With DFT (PBEsol), we obtain for Ba3In2O6 [I4/mmm] (-2.4% biaxial strain in the (100) plane, other dimensions held) an effective mass of electrons of 0.33 m_0.
Calculations on Hf5NbN6 [C2/m, no. 12] with r2SCAN meta-GGA yield a N(E) within ~0.4 eV of EF of 0.269 states/eV per atom.
Calculations on a sheet of Sn2SeTe (+2% biaxial strain in its plane) with r2SCAN meta-GGA yield an average nearest-neighbor distance of 2.772 Å, a height difference Δz between the highest and lowest atoms of 3.095 Å, a shortest center-to-vertex distance in the Sn coordination polyhedron of 2.664 Å and a longest Sn–X distance (X = first-shell neighbor) of 3.294 Å.
Calculations on Mn2AsBr [P3m1, no. 156] (lattice parameters set to Mn2PBr values) with rVV10 (remark: doubtful: differences from other cells or methods may come from unequal k-meshes, smearings or other settings) yield a largest single-site spin moment (m_max) of 3.396 μ_B.
Calculations on cubic BaTiO3 [Pm-3m, no. 221] (+2% strain along [111], no Poisson relaxation) with DFT (PBE) yield an effective mass of electrons of 0.60 m_0. Experiment gives BaTiO3 (P4mm) an electron mass of 6.5 m_e (n-type).
Calculations on CdSnPAs [R3m, no. 160] with PET-OMat-S (machine-learned potential) yield a single-crystal elastic constant C44 of 17.21 GPa.
Calculations on In3P2As [P3m1, no. 156] with DFT (PBE) yield an enthalpy of formation of -0.25 eV per atom.
Calculations on ZnGeN2 [P2_1/c, no. 14] with PET-OMat-S (machine-learned potential) yield an enthalpy of formation of -0.18 eV per atom.
With TPSS, we obtain for GeSi3 [P3m1] an average volume per atom of 20.6 Å^3/atom.
With MACE-MPA-0+D3(BJ) (machine-learned potential), we obtain for AgO4I [I-42m, no. 121] ((001) in-plane biaxial strain of -1%) (remark: doubtful: it relaxed to a cell whose proportions differ from the given one's by over 8%) a lowest optical phonon frequency at Γ (imaginary shown as negative) of 45.82 1/cm.
Calculations on δ-WN [P-6m2] with PW91 (remark: doubtful: it includes the strain energy of another functional's geometry) yield an E − EWZ of 7.61 meV/atom.
With DFT (PBEsol), we obtain for B1 ZnTe a N(E) within ~0.2 eV of EF of 0.484 states/eV per atom, a mean Fermi speed of 6.754 10⁵ m/s, a VRH shear modulus G of 25.20 GPa, an E_Hill of 67.02 GPa, an E − EZB of 239.4 meV/atom and a Poisson's ratio from the Hill-averaged bulk and shear moduli of 0.330. In experiments on ZnTe (F-43m), the shear modulus is 23.4 GPa, the Young's modulus is 61.1 GPa and the Poisson's ratio is 0.3.
Calculations on WMo3STe7 [Pm, no. 6] with r2SCAN+D3(BJ) yield a shortest center-to-vertex distance in the W coordination polyhedron of 2.577 Å and a longest W–X distance (X = first-shell neighbor) of 2.951 Å.
With DFT (PBE), we obtain for LaLuF6 [P2/m, no. 10] a shortest center-to-vertex distance in the La coordination polyhedron of 2.242 Å and a longest La–X distance (X = first-shell neighbor) of 2.484 Å.
With rev-vdW-DF2, we obtain for 1T-HfSe2 [P-3m1] (+1.2% shear strain between [11-20] and [0001]) a lowest optical phonon frequency at Γ (imaginary shown as negative) of 99.80 1/cm.
Calculations on CrNi4 [I4/m, no. 87] with PBE+D2 yield a N(E) within ~0.2 eV of EF of 1.207 states/eV per atom.
With RPBE, we obtain for Hf3Ru3BiAsP [P-6, no. 174] a computed energy band gap of 0.00 eV.
Calculations on MgAlCH [P4/mmm] with r2SCAN meta-GGA yield an average volume per atom of 9.8 Å^3/atom.
Calculations on WMo2N3 [P-3m1] (+3% biaxial strain in the (0001) plane) with PET-OMAD-S (machine-learned potential) yield an average volume per atom of 10.2 Å^3/atom.
With WC, we obtain for MgPbN2 [R-3m, no. 166] a VRH shear modulus G of 96.22 GPa, an E_Hill of 232.6 GPa, a single-crystal elastic constant C11 of 292.1 GPa, a single-crystal elastic constant C12 of 73.83 GPa, a single-crystal elastic constant C13 of 52.36 GPa and a single-crystal elastic constant C33 of 259.8 GPa.
With DFT (PBEsol), we obtain for TaO2 [Pa-3, no. 205] a N(E) within ~0.4 eV of EF of 0.714 states/eV per atom.
With PET-OMat-S (machine-learned potential), we obtain for Co3Ni2Si10 [C2/m, no. 12] (uniaxial [100] strain of -3%) a ΔE vs. the undeformed cell of 6.637 meV/atom and a stress along the uniaxial loading direction (positive for tension) of -5.635 GPa.
With r2SCAN+rVV10, we obtain for Ag2Te [Cmce] a N(E) within ~0.2 eV of EF of 0.075 states/eV per atom and a structural energy difference relative to the P21/c form of 50.16 meV/atom.
Calculations on HfSnO4 [Cmmm] with DFT (PBE) yield a static εr of 17.9.